Computed values

MACE-MPA-0 (machine-learned potential) gives VCr2 (No. 227) an atomic volume of 12.6 Å^3/atom.
DFT-r2SCAN predicts that W2V3MoCr2 (I4mm) has an atomic volume of 13.7 Å^3/atom.
DFT-r2SCAN gives LaYSnSe (No. 160) an atomic volume of 29.9 Å^3/atom.
DFT-HSE06 predicts that barium tritelluride (No. 113) has an atomic volume of 35.6 Å^3/atom.
DFT-PBEsol predicts that TaRuAgCu (No. 47) has an atomic volume of 14.6 Å^3/atom.
HISS+SOC gives Ca2CuAuZn4Sn2 (Amm2) an atomic volume of 21.0 Å^3/atom.
DFT-r2SCAN predicts that BaNa2La (P4/mmm) has an atomic volume of 42.9 Å^3/atom.
PBEsol+D3(BJ) gives AuGaSe2 (No. 115) an atomic volume of 23.8 Å^3/atom.
optB88-vdW predicts that Rb2TlInBr4 (P2/m) has an atomic volume of 39.1 Å^3/atom.
DFT-r2SCAN gives FeGa2Se4 (I-42m) an atomic volume of 24.3 Å^3/atom.
Experiment gives unstrained InSb (F-43m) a volume of 33.85 Å³/atom (diffraction). DFT (LDA) predicts that indium antimonide-I (ε_[110] = +1.2%, uniaxial) has an atomic volume of 33.9 Å^3/atom.
DFT-PBEsol predicts that BaCaIr2Ge6 (No. 38) (P = 3 GPa) has an atomic volume of 19.4 Å^3/atom.
r2SCAN+rVV10 gives Ti2WNi (No. 123) an atomic volume of 14.6 Å^3/atom.
DFT-HSE06 predicts that PtPdAgSb (No. 216) has an atomic volume of 17.2 Å^3/atom.
DFT-PBEsol gives Na3Ag2AuF6 (No. 12) (-1.6% (001) biaxial strain) an atomic volume of 14.6 Å^3/atom.
PET-OMAD-S (machine-learned potential) predicts that Sr3Sb2O8 (No. 166) has an atomic volume of 15.6 Å^3/atom.
PET-OMAD-S (machine-learned potential) predicts that CdZn4SSe4 (No. 44) has an atomic volume of 22.8 Å^3/atom.
DFT (LDA) predicts that Hf2Au3Cu (No. 99) has an atomic volume of 16.7 Å^3/atom.
DFT-PBEsol predicts that HfSiC2 (No. 156) (ε_[0001] = -1%, uniaxial) has an atomic volume of 13.0 Å^3/atom.
MACE-MPA-0 (machine-learned potential) gives ordered Mg0.4Zn0.6Te (No. 119) an atomic volume of 31.7 Å^3/atom.
r2SCAN+SOC predicts that W2CuAl (No. 47) has an atomic volume of 14.6 Å^3/atom.
PET-OMAD-S+D3(BJ) (machine-learned potential) predicts that 1T-hafnium disulfide has an atomic volume of 20.3 Å^3/atom.
r2SCAN+rVV10 gives MoVTe4 (No. 187) (ε_[1-100] = -1.5%, uniaxial) an atomic volume of 25.7 Å^3/atom.
In experiments on LaAg2Si2 (I4/mmm), the volume is 19.63 Å³/atom (diffraction). DFT-r2SCAN predicts that LaAg2Si2 (I4/mmm) has an atomic volume of 19.8 Å^3/atom.